DFT results

| crystal | symmetry | system | lab value | method | remark | result |
|---|---|---|---|---|---|---|
| Al2Cu(10-10) slab | P-3m1, no. 164 | film thickness 9.8 Å | - | DFT (PBEsol) | doubtful | density of electronic states g(E) within roughly 0.2 eV on either side of the Fermi level 0.361 states/eV per atom |
| MnPdGe | - | slab model of the (10-10) surface, thickness ≈ 10 Å, Hf substituted for the outermost Pd | - | DFT (PBEsol) | - | magnetic moment per atom 1.01 μB per atom |
| theta-Al2O3 | - | Hg_Al center (6-fold site), 1 of 12 replaced | - | DFT (PBE) | - | ΔE_sub 9.30 eV |
| VW | Cmmm, no. 65 | - | - | optB88-vdW | - | density of electronic states g(E) within roughly 0.2 eV on either side of the Fermi level 0.900 states/eV per atom; average band velocity magnitude at E_F 4.972 10⁵ m/s |
| wurtzite AlN(10-10) slab | P63mc, no. 186 | film thickness 13.5 Å | AlN (wurtzite, P63mc): electron affinity = 1.9 eV (298 K) | RPBE | - | conduction band minimum below the vacuum level 2.78 eV |
| ordered Si0.125Ge0.875 | P3m1, no. 156 | B_Ge center (site 5 of 7), 1 of 28 replaced | - | DFT (PBEsol) | - | cell length a 3.941 angstrom; lattice parameter c 12.97 angstrom; average bond length at the dopant site (4 nearest neighbors) 2.152 angstrom; ΔV/V (per-atom volumes) -3.199 % |
| alpha-PbF2 | Pnma | (001) surface, 15.3 Å film | - | r2SCAN+rVV10 | - | ionisation energy 6.57 eV |
| tetradymite-type Sb2SeTe2 | - | freestanding sheet, 2-layer stack | - | MACE-MPA-0+D3(BJ) (machine-learned potential) | - | cleavage energy E_cl 0.45 J m⁻² |
| NbPt2Al3 | Pmc21, no. 26 | Pd_Pt center (9-fold site), with 25% palladium | - | DFT-LDA | - | density of electronic states g(E) within roughly 0.4 eV on either side of the Fermi level 0.469 states/eV per atom |
| hexagonal close-packed Ru | - | - | a = 2.706, c = 4.282 Å (hcp, 293 K), density = 12.3 g/cm³ (hexagonal, 298 K) | DFT-LDA | - | cell length a 2.679 angstrom; lattice parameter c 4.222 angstrom; theoretical density 12.79 g cm⁻³; ⟨d_NN⟩ 2.617 angstrom; shortest nearest-neighbor distance 2.617 angstrom |
| Si2GeN4 | P21/m | (010) surface, 4.4 Å film | - | DFT (PBEsol) | - | ⟨d_NN⟩ 1.700 angstrom; slab thickness d between the centres of the outermost atoms 3.670 angstrom; shortest nearest-neighbor distance 1.616 angstrom |
| HfZrTi2Si4Ge4 | P2 | - | - | DFT (r2SCAN) | - | density of electronic states g(E) within roughly 0.4 eV on either side of the Fermi level 0.327 states/eV per atom; enthalpy of mixing ΔH_mix from the P2 end members ZrTiSi2Ge2 and HfTiSi2Ge2 -1.283 meV per atom |
| Bi2Sb4Te9 | P-1, no. 2 | I_Te center (site 3 of 5), 1 of 18 replaced | - | DFT-LDA | doubtful: it includes the strain energy of another functional's geometry | ΔE_sub -0.36 eV |
| MoP2(010) slab | Cmc21, no. 36 | film thickness 11.1 Å | - | DFT (r2SCAN) | - | surface energy γ 1.38 J m⁻² |
| PtPdGeSi | Pmc21, no. 26 | V_Ge^{×} center, 32 atoms/cell | - | DFT (r2SCAN) | - | mean outward displacement of first-shell atoms from the defect site -0.042 angstrom; largest host-atom relaxation distance 0.130 angstrom |
| CrTaSe4 | Pmn21 | sheet, 1 layer | - | DFT (PBE) | - | magnetic moment per atom 0.46 μB per atom |
| TaP(110) slab | I41md, no. 109 | film thickness 8.3 Å | - | DFT (PBE) | - | surface energy γ 2.28 J m⁻² |
| Ni3SO6 | R3, no. 146 | N_O center (4-fold site), 1 of 24 replaced | - | DFT (PBE) | not the ground state | total spin moment per cell 23 Bohr magnetons; maximum spin magnetic moment on a single atom 1.577 Bohr magnetons |
| GaAl2Sb3(010) slab | Imm2, no. 44 | film thickness 19.6 Å | - | hybrid DFT (HSE06) | - | ionisation energy 5.11 eV |
| 3R graphite (C) | - | B_C center, 1 of 32 replaced | - | rev-vdW-DF2 | - | cell length a 2.478 angstrom; lattice parameter c 9.881 angstrom; average bond length at the dopant site (3 nearest neighbors) 1.492 angstrom; ΔV/V (per-atom volumes) 0.034 % |
| Hf6ZrTiN8 | Fm-3m, no. 225 | - | - | SCAN | - | calculated energy gap 0.00 eV |
| Ta2NbC3(10-10) slab | P-3m1, no. 164 | film thickness 5.4 Å | - | DFT (PBEsol) | - | WF 4.32 eV |
| HfZr2N3 | P-3m1, no. 164 | N_i^{×} center, 24 atoms/cell | - | AM05 | - | density of electronic states g(E) within roughly 0.4 eV on either side of the Fermi level 0.248 states/eV per atom |
| LaSc3Co4Te4 | P-43m, no. 215 | - | - | DFT (PBEsol) | doubtful: it includes the strain energy of another functional's geometry | enthalpy of mixing ΔH_mix from the F-43m end members ScCoTe and LaCoTe 62.00 meV per atom |
| GaAlO3 | R-3, no. 148 | Sn_Al center, 1 of 8 replaced | - | PET-OMat-S (machine-learned potential) | - | ΔE_sub 5.39 eV |
| SnS2(001) slab | Fd-3m, no. 227 | film thickness 10.6 Å | SnS2 (2H polytype, hexagonal layered, P-3m1): ionisation energy = 6.44 eV (single crystal, (001) face, 300 K, XPS valence band and secondary electron cut-off) | PW91 | - | ionisation energy 6.05 eV |
| fcc Cu(111) slab | - | film thickness 12.6 Å | - | RPBE | - | density of electronic states g(E) within roughly 0.2 eV on either side of the Fermi level 0.319 states/eV per atom |
| In2GaAl2P5 | R3m, no. 160 | - | - | DFT (PBE) | - | bulk modulus 71 GPa |
| ordered AlP0.5As0.5 | R-3m, no. 166 | Al_P^{×} center, relative to the pure elements, supercell of 52 atoms | - | DFT (PBE) | - | formation energy E_f 1.75 eV |
| Ga2TeSe | R3m | sheet, 3 layers | GaTe0.5Se0.5 (alloy, monoclinic, C2/m): band gap = 1.8 eV (nanostructure, photoluminescence) | HSE06@PBE | - | calculated minimum direct energy gap 1.302 eV |
| Ag2CdO4 | I41/amd | neutral Ag vacancy, 28-atom cell, from the pure elements | - | PBEsol+D3(BJ) | doubtful: it includes the strain energy of another functional's geometry | formation energy E_f 4.20 eV |
| CdI2-type SnSe2 | - | freestanding sheet, 2-layer stack | SnSe2 (P-3m1): electron affinity = 5.18 eV (n-type) | DFT (r2SCAN) | - | conduction band minimum below the vacuum level 5.32 eV |